formula & space group & method & mean atomic volume [Å³/atom] & experimental value \\
\hline
BeLiGe & P4/nmm, No. 129 & r2SCAN & 14.2 & - \\
HgPtBa$_{2}$ & Fm-3m, No. 225 & r2SCAN & 31.4 & - \\
orthorhombic Ca$_{2}$Ge & - & r2SCAN & 27.8 & Ca2Ge (P63mc): volume 31.39 Å³/atom (diffraction) \\
LaSbPo & P2$_{1}$/m, No. 11 & r²SCAN+rVV10 & 32.5 & - \\
Te3S & P3121 & r2SCAN & 33.6 & - \\
Tl$_{2}$Ge$_{2}$Se$_{5}$ & C2/c, No. 15 & r²SCAN+rVV10 & 28.9 & volume 29.15 Å³/atom (diffraction) \\
CaTcRuP2 & I-4m2 & r2SCAN & 16.4 & - \\
Sn$_{2}$Pd$_{3}$Li & P6/mmm, No. 191 & r2SCAN & 19.8 & - \\
NbZr & Pm-3m, No. 221 & r2SCAN & 20.7 & - \\
Cd$_{5}$Te$_{4}$I$_{2}$ & P-4m2, No. 115 & optB86b-vdW & 36.8 & - \\
LiI$_{3}$ & P-62m, No. 189 & r²SCAN+D4 & 39.0 & - \\
BiBr$_{3}$ & P2$_{1}$/c, No. 14 & r²SCAN+rVV10 & 31.3 & volume 33.01 Å³/atom (diffraction) \\
IrCuBe2 & Fm-3m & r2SCAN & 10.2 & - \\
Pb$_{2}$GeTeSe$_{2}$ & P3m1, No. 156 & r²SCAN+rVV10 & 28.4 & - \\
CuTe & F-43m, No. 216 & PBE & 25.6 & CuTe (Pmmn): volume 21.37 Å³/atom (diffraction) \\
Pt$_{2}$Na$_{2}$B & P4/mbm, No. 127 & PBEsol & 15.9 & - \\
ScMgPtTl & F-43m & r2SCAN & 18.6 & - \\
LiP3S2 & P21/m & r2SCAN & 21.1 & - \\
MgAgP & F-43m & r2SCAN & 18.9 & - \\
Pd$_{2}$RbSe$_{3}$ & P-3m1, No. 164 & r²SCAN+rVV10 & 26.3 & - \\
ordered Rb$_{0.8}$K$_{1.2}$TlCl$_{3}$ & C2/m, No. 12 & r²SCAN+rVV10 & 27.4 & - \\
AlAuO$_{2}$ & R-3m, No. 166 & vdW-DF-cx & 11.2 & - \\
ReGaRaN$_{4}$ & I-4, No. 82 & r2SCAN & 18.9 & - \\
Ir$_{5}$Mg$_{2}$SiB$_{2}$ & P4/mbm, No. 127 & r2SCAN & 12.6 & volume 12.56 Å³/atom (diffraction) \\